Computed values

At the r²SCAN+rVV10 level, PdSeS (space group P2$_{1}$2$_{1}$2$_{1}$) shows a calculated energy gap of 0.13 eV. Measurements on PdSeS (alloy, Pbca) find a band gap of 0.65 eV.

At the HSE06 hybrid DFT level, SrGa$_{2}$Te$_{2}$Se$_{2}$ (space group Fddd) shows a calculated energy gap of 2.00 eV.

At the HSE06+D3 level, Sb$_{4}$SiSe$_{7}$ (space group P-3m1) shows a calculated energy gap of 0.00 eV.

At the r2SCAN meta-GGA level, zinc-blende InP (space group F-43m) (no spin) shows a calculated energy gap of 1.03 eV. When InP (cubic (-43m), F-43m) is measured, the band gap is 1.35 eV.

According to HSEsol, In$_{8}$Tc(PF$_{6}$)$_{7}$F$_{6}$ (space group P-1) has a calculated energy gap of 1.17 eV.

According to HSE06 hybrid DFT, Cu$_{3}$In$_{2}$GaSe$_{6}$ (space group C2) has a calculated energy gap of 0.99 eV.

At the HSE06 hybrid DFT level, LaAgAs$_{2}$ (space group Pbcm) shows a calculated energy gap of 0.00 eV. In the lab, it shows a band gap of 0 eV (a metal, no gap).

At the HSE06 hybrid DFT level, Mg8Mn3O11 (space group R-3m) shows a calculated energy gap of 4.13 eV.

According to r2SCAN meta-GGA, BaRh$_{3}$Ga$_{2}$ (space group P6/mmm) has a calculated energy gap of 0.00 eV.

At the GGA-PBEsol level, TaGe (space group P213) shows a calculated energy gap of 0.00 eV.

According to HSE06 hybrid DFT, Co$_{2}$(HPO$_{2}$S)(HPO$_{3}$)·2H$_{2}$O (space group Pca2$_{1}$) has a calculated energy gap of 4.49 eV.

At the r²SCAN+U level, Sc8Ga7RhF48 (space group R-3) (no spin) shows a calculated energy gap of 2.83 eV.

According to HSE06 hybrid DFT, GeTe$_{3}$ (space group P1) has a calculated energy gap of 0.21 eV.

According to r2SCAN meta-GGA, PaAl4 (space group Imma) has a calculated energy gap of 0.00 eV.

According to an optimally tuned hybrid with spin-orbit coupling, SbO(AsO4) (space group P212121) has a calculated energy gap of 5.10 eV.

At the HSE06 hybrid DFT level, PbLaCuS$_{3}$ (space group Pnma) shows a calculated energy gap of 2.31 eV. Experiment gives PbLaCuS3 (orthorhombic) a band gap of 1.5 eV (single crystal, approximate value).

At the HSE06 hybrid DFT level, monoclinic gallium(III) sulfide (space group Cc) shows a calculated energy gap of 3.08 eV. Experimentally, it has a band gap of 2.8 eV.

According to HSE06 hybrid DFT, SnSbSe$_{2}$Cl (space group Pnma) has a calculated energy gap of 1.54 eV.

At the HSE06 hybrid DFT level, InSb$_{2}$S$_{4}$I (space group C2/m) shows a calculated energy gap of 1.39 eV.

According to HSE06 hybrid DFT, Y$_{2}$CSe (space group R-3m) has a calculated energy gap of 0.36 eV.

At the HSE06 hybrid DFT level, KAg$_{3}$Ta$_{12}$O$_{32}$ (space group P222) shows a calculated energy gap of 3.85 eV.

At the HSE06+D3 level, arsenic(III) sulfide (As$_{2}$S$_{3}$) (space group Pnma) shows a calculated energy gap of 1.78 eV. When As2S3 (monoclinic, P21/c) is measured, the band gap is 2.5 eV.

According to HSE06 hybrid DFT, ZnAl$_{2}$SiN$_{4}$ (space group I-42m) has a calculated energy gap of 4.54 eV.

At the QSGW level, alpha-cristobalite germania shows a calculated energy gap of 8.45 eV. In the lab, GeO2 (rutile, P42/mnm) shows a band gap of 4.68 eV (10 K, optical absorption).

According to HSE06 hybrid DFT, SnSe2 (space group Fdd2) has a calculated energy gap of 2.40 eV. As measured, SnSe2 (P-3m1) has a band gap of 1.0 eV.

At the HSE06 with spin-orbit coupling level, Cu$_{2}$HgSiTe$_{2}$S$_{2}$ (space group C2) shows a calculated energy gap of 0.95 eV.

According to HSE06 hybrid DFT, Ag$_{2}$HgGeTe$_{2}$S$_{2}$ (space group C2) has a calculated energy gap of 0.75 eV.

According to evGW0, AgGaTeS (space group Cc) has a calculated energy gap of 1.88 eV.

According to HSE06 hybrid DFT, Na2PdSe2 (space group Cmc21) has a calculated energy gap of 1.55 eV.

At the HSE06 hybrid DFT level, In$_{3}$AlO$_{6}$ (space group R-3) shows a calculated energy gap of 3.34 eV.

According to DD-RSH-CAM with spin-orbit coupling, lanthanum metaborate (LaB$_{3}$O$_{6}$) (space group C2/c) has a calculated energy gap of 9.63 eV.

According to HSE06 hybrid DFT, Ba$_{2}$InO$_{3}$Br (space group P4/nmm) has a calculated energy gap of 3.26 eV.